crystal	space group	case	theory	remark	result	expt.
ZnMoO4	P-1	-	revPBE	-	static dielectric constant 9.7	static permittivity = 8.67 (ceramic, microwave frequency)
alpha-lithium nitride	-	r²SCAN-relaxed geometry	evGW0	-	calculated least direct gap 2.66 eV	-
NaSmP2S6	P21/c	r²SCAN-relaxed geometry	an optimally tuned hybrid	4f levels left out	calculated least direct gap 4.58 eV	-
Ti2InC MAX phase	-	-	r2SCAN, at 300 K with vibrations	-	volume 15.2 Å³/atom	-
barium indium selenide Ba2In2Se5	Pbca	-	r2SCAN+D3	-	formation energy -1.53 eV/atom	-
calcite-type iron borate	-	-	HSE06	-	formation energy -2.12 eV/atom	-
rutile zinc fluoride	P42/mnm	-	SCAN	-	elastic constant C33 234 GPa; elastic constant C44 40.7 GPa; elastic constant C66 89.8 GPa	C33 = 192.2 GPa, C44 = 39.5 GPa, C66 = 80.7 GPa
calcite calcium carbonate	-	-	HSEsol	-	formation energy -2.42 eV/atom	formation enthalpy = -288.4 kcal/mol (298 K)
sodium hexatitanate	C2/m	r²SCAN-relaxed geometry	LC-ωPBE	-	calculated band gap 10.04 eV	band gap = 3.5 eV (powder)
Zn4Si2O7(OH)2·H2O	Imm2	-	PBE0	-	volume 11.6 Å³/atom	volume = 11.48 Å³/atom (diffraction)
α-Ta5Si3	I4/mcm	-	MS2	-	volume 15.6 Å³/atom	volume = 15.44 Å³/atom (diffraction)
Ba2YCu4O8	Cmmm	-	BEEF-vdW	-	elastic constant C33 160 GPa; elastic constant C44 8.4 GPa; elastic constant C66 47.9 GPa	-
pyrite-type manganese ditelluride	-	-	HSEsol	-	calculated band gap 0.53 eV	-
terbium indate	P63cm	r²SCAN-relaxed geometry	DD-r2SCANH	4f levels left out	calculated band gap 4.48 eV	-
Eu2O2(SO4)	C2/c	-	revPBE	-	lattice constant a 13.949 Å; lattice constant b 4.299 Å; lattice constant c 8.376 Å; cell angle β 107.96 degrees	-
Ti2CS	P63/mmc	-	RPBE	-	elastic constant C33 336 GPa; elastic constant C44 147 GPa; elastic constant C66 112 GPa	-